Calculated properties

r²SCAN+SOC run on PtPdSi (P6̄2m), -1% biaxial strain parallel to (0001) finished: volume = 14.3 Å³ per atom
PBEsol run on NbTi₃C₄ (Pmmm), -1.2% biaxial strain parallel to (001) finished: volume = 10.0 Å³ per atom
PBE run on TiZr₂S₆, isolated sheet, uniaxial ΔL/L0 = -2.4% along the in-plane direction orthogonal to a shortest lattice vector finished: electron affinity = 5.54 eV
PET-OMAD-S (machine-learned potential) run on ordered In₀.₇₅Ga₀.₂₅Sb (Cm) finished: volume = 33.0 Å³ per atom
PBEsol run on delta′-NbN (P6₃/mmc), +0.8% biaxial strain parallel to (0001) finished: volume = 10.5 Å³ per atom [experimental value: unstrained NbN (P63/mmc): volume = 10.55 Å³/atom (diffraction)]
WC run on Ba3Hf3Al2 (P-4m2), at 6 GPa finished: density of states within about 0.2 eV of the Fermi level = 1.144 states/eV per atom
PBE+D3(BJ) run on CdZrO₂Br₂ (P4mm), pressure: 2 GPa finished: lattice constant a = 3.668 Å, lattice constant c = 8.063 Å, density = 6.053 g/cm³, mean distance to the nearest neighbour = 2.425 Å, shortest distance from Zr to its first shell of neighbours = 2.041 Å, longest distance from Zr to its first shell of neighbours = 2.041 Å
rSCAN run on KMgSb (P4/nmm), -4.5% biaxial strain in the (001) plane finished: volume = 30.2 Å³ per atom [experimental value: unstrained KMgSb (P4/nmm): volume = 31.65 Å³/atom (diffraction)]
PBEsol run on YSc2GaN4 (I4/mmm) finished: energy of formation = -1.42 eV per atom
PBEsol run on B5AlSb6 (P3m1) finished: volume = 19.4 Å³ per atom
PBE+D3 run on ordered As₂S₁.₅Se₁.₅, isolated sheet, in-plane strain: -1%, biaxial (remark: doubtful) finished: ionization potential = 5.12 eV
PBEsol run on ordered Sr₀.₅Ca₀.₅TaO₃ (I4̄2m), pressure: 12 GPa finished: density of states within about 0.2 eV of the Fermi level = 0.265 states/eV per atom